First-principles data

We ran rev-vdW-DF2 on 4H-GaSe and found that its hole mass (harmonic mean over directions) is 0.191 m_e. Measurements on GaSe (P63mc) find a hole mass of 1.33 m_e (film, 2 layers, in the basal plane, room-temperature ARPES).

When the (0001) surface of beta-Ge3N4 in P63/m (4.7 Å film) is calculated with PBE, the mean distance to the nearest neighbour is 1.802 Å, the distance between the film's outermost nuclei is 3.825 Å and the shortest distance between two atoms is 1.744 Å.

When the (100) surface of CsNa2BO3 in Pmmn (5.9 Å film) is calculated with HSE06@PBE, the theoretical band gap is 3.18 eV.

We ran HSE06@PBE on the (10-10) surface of Al6SbAs5 in P31m (18.3 Å film) and found that its electron affinity is 3.58 eV.

We ran r²SCAN on the (010) surface of Nb6AsP5 in Imm2 (15.1 Å film) (remark: doubtful: it includes the strain energy of another functional's geometry) and found that its surface energy is 2.90 J/m².

When MgCNi₃ in R3̄m is calculated with PBE, the lattice constant a is 5.400 Å and the lattice constant c is 6.615 Å.

We ran HSE06 on a two-dimensional crystal of Bi₂TeSSe (remark: doubtful: it includes the strain energy of another functional's geometry) and found that its energy of mixing from Bi2Te2Se and Bi2S2Se as such sheets is 32.98 meV/atom.

We ran PET-OMat-S (machine-learned potential) on the (100) surface of HfTiGeSi3 in C2 (4.3 Å film) and found that its surface energy is 1.27 J/m².

When the (010) TaNbBi₂ surface in Imm2 (7.8 Å slab) is calculated with LDA, the work function is 4.19 eV.

We ran PBE on the (112̄0) AlYO₃ surface in P3m1 (9.9 Å slab) and found that its ionization potential is 5.89 eV.

We ran PBEsol on the (110) SrZn₂Ag surface in P4/mmm (12.1 Å slab) and found that its work function is 3.02 eV.

When the (112̄0) CdMnTe₂ surface in R3m (9.2 Å slab) is calculated with vdW-DF2 (remark: not the ground state), the largest spin moment on one atom is 4.699 μB.

When In₆Ga₆As₂PSb₉ in P1 is calculated with LDA (remark: doubtful: it includes the strain energy of another functional's geometry), the energy of mixing from In2Ga2AsSb3 and In2Ga2PSb3 in the Cm structure is 0.076 meV/atom.

When Li3PSeS3 in Cm is calculated with PBE+D3(BJ), the energy of mixing from Li3PS4 and Li3PSe4 in the I-42m structure is 2.016 meV/atom.

When Li(Ag) in AgCu₃O₂ in R3̄m (on 1 of 4 sublattice sites) is calculated with PBE, the substitution energy is -2.39 eV.

We ran PW91 on AlSb in I4̄m2 and found that its density of states within about 0.2 eV of the Fermi level is 0.398 states/eV per atom and its mean Fermi velocity is 11.36 10⁵ m/s.

When V substituting for Zr (4-fold site) in Zr3GeO8 in I-42m (16.7% V) is calculated with PBE (remark: doubtful), the largest spin moment on one atom is 0.933 μB.

When vanadium on the Cr site in a sheet of GeCrTe₃ (16.7% V doping) is calculated with PBE, the height between the outermost atoms is 3.468 Å, the mean distance from the doped site to its 6 nearest neighbours is 2.804 Å and the change in area per atom is 0.447 %.

We ran PBE on the (010) surface of ZrTi5N6 in C2/m (13.7 Å film) and found that its density of states within about 0.2 eV of the Fermi level is 0.432 states/eV per atom.

We ran PET-OMat-S (machine-learned potential) on Ga₅P₂As₃ in Imm2 and found that its formation energy is -0.36 eV per atom.

When a two-dimensional crystal of W₂Mo₂Se₆TeS is calculated with LDA (remark: doubtful), the ionization potential is 5.34 eV.

We ran PBEsol on a neutral Nb-on-Ti antisite in Ti2TaNbSi8 in Cm (24-atom cell, from the pure elements) and found that its formation energy is 0.63 eV.

When As(Ge) in SnGe in I4̄m2 (biaxial ε_∥ = +1.5% on (001), 6.25% As) is calculated with r²SCAN, the density of states within about 0.4 eV of the Fermi level is 0.125 states/eV per atom.

We ran PBEsol on the (112̄0) CdZnSe₂ surface in R3m (4.1 Å slab) and found that its ionization potential is 5.78 eV.

We ran PBE on Mo substituting for Ti in C54 TiSi2 in Fddd (1 in 12) and found that its density of states within about 0.4 eV of the Fermi level is 0.322 states/eV per atom.

We ran PET-OMAD-S (machine-learned potential) on α-cristobalite GeO₂ and found that its volume is 14.8 Å³ per atom. Measurements on GeO2 (P42/mnm) find a volume of 9.22 Å³/atom (diffraction).

We ran PBE on neutral V(Cl) (next to 6 K) in CsK₃Cl₄ in Pm3̄m (32-atom host supercell) and found that its net spin moment of the cell is 1 μB and its largest spin moment on one atom is 0.015 μB.

When a two-dimensional crystal of Sc₂Ge₂Se₅ in P3̄m1 (2 ML) is calculated with HSE06, the theoretical smallest direct gap is 1.335 eV.

When a two-dimensional crystal of WMoSe₃Te in Pmc2₁ (1L nanosheet) is calculated with optB88-vdW (remark: doubtful), the electron affinity is 4.06 eV.

We ran r²SCAN on the (110) MnFe₂Co surface in P4mm (4.0 Å slab) (remark: doubtful: it includes the strain energy of another functional's geometry) and found that its surface energy is 2.13 J/m².

We ran rev-vdW-DF2 on a neutral Te vacancy (next to 3 V) in FeVTe4 in P-6m2 (24-atom cell) and found that its mean outward shift of the defect site's first shell of neighbours is 0.477 Å and its largest shift of a host atom is 1.657 Å.

When Si₃Ge in C2 is calculated with MACE-MPA-0 (machine-learned potential), the energy of mixing from Ge and Si in the P43212 structure is 28.58 meV/atom.